Computed values

rocksalt ZrN (Fm-3m), N-site C (C_N), substitution level 1/16 | DFT (PBEsol) | density of states within about 0.4 eV of the Fermi level 0.311 states/eV per atom
H4MnO2Cl2 (C2/m) | DFT (r2SCAN) (remark: not the ground state) | volume 12.9 Å³ per atom; vs experimental value: volume 13.22 Å³/atom (diffraction)
GaBNP(11-20) (R3m), 6.4 Å slab | DFT (PBE) | electron affinity 4.03 eV
Zn2GeSiN4 (Pc) | DFT-LDA (remark: doubtful: it includes the strain energy of another functional's geometry) | formation energy -0.79 eV per atom
hcp Mg (P63/mmc) | DFT (PBE) | volume 22.9 Å³ per atom; vs experimental value: volume 23.24 Å³/atom (diffraction)
WMoSe2S2 (P-6m2) | rev-vdW-DF2 | lattice constant a 3.231 Å | lattice constant c 12.74 Å
NaAgCl2 (P4/mmm) | PET-OMAD-S (machine-learned potential) | lowest optical phonon at the zone centre (negative if imaginary) 51.71 cm⁻¹
HfTa2C3 (P-3m1) | DFT (PBE) | lattice constant a 3.203 Å | lattice constant c 7.842 Å | density 13.73 g/cm³ | mean distance to the nearest neighbour 2.256 Å | shortest distance between two atoms 2.245 Å
Zn2SeTe (P3m1), (11-20) surface, 4.2 Å film | HSE06@PBE | electron affinity 2.91 eV
NaCaLaI6 (P312) | PET-OMat-S+D3(BJ) (machine-learned potential) | formation energy -1.77 eV per atom
MgAg2 (Cmcm), neutral Ag-on-Mg antisite defect (Ag_Mg), Mg-rich environment, 36 atoms per supercell | DFT (PBEsol) | formation energy 0.79 eV
Sn2GeSiO8 (I-4) | DFT (PBE) | theoretical widest gap near the Fermi level 1.295 eV | theoretical gap between filled and empty levels 1.295 eV
α-GeSe (Pnma) | rev-vdW-DF2 | electron effective mass 0.23 electron masses
MoTe2, freestanding sheet | DFT (PBE) | electron affinity 3.68 eV
NbMo2TaS8 (P-6m2), neutral Ta-on-Mo antisite defect (Ta_Mo), pure-element reservoirs, 36-atom supercell | DFT-LDA (remark: doubtful: it includes the strain energy of another functional's geometry) | formation energy -0.51 eV
ZrTaC2 (Pmm2) | DFT (PBEsol) | lattice constant a 3.215 Å | lattice constant b 4.534 Å | lattice constant c 9.659 Å
YIn2N3 (Immm) | DFT (PBEsol) | theoretical band gap 0.49 eV
B2 CoAl | optB88-vdW | density of states within about 0.4 eV of the Fermi level 0.495 states/eV per atom
GeBiSbTe4 (P2_1/m) | GLLB-SC | hole mass (harmonic mean over directions) 0.088 m_e
MoFeAl(100) (I4mm), 4.2 Å slab | DFT (PBEsol) (remark: doubtful) | surface energy 3.03 J/m²
Sn2Pb3Si3 (Pm) | DFT-LDA | formation energy 0.26 eV per atom
WSSe (Cm), freestanding sheet, 3-layer stack | HSE06@PBE | theoretical smallest direct gap 1.927 eV; vs experimental value: WSSe (alloy, P63/mmc): optical gap 1.77 eV (1 layer, micro-photoluminescence peak)
NbTiS4 (P-6m2), neutral Nb vacancy, 24-atom cell | GFN1-xTB (tight binding) (remark: doubtful: it relaxed to a cell whose proportions differ from the given one's by over 8%) | density of states within about 0.4 eV of the Fermi level 0.888 states/eV per atom
SnHf3O8(001) (Immm), 6.8 Å slab | DFT (PBE) | ionization energy 7.69 eV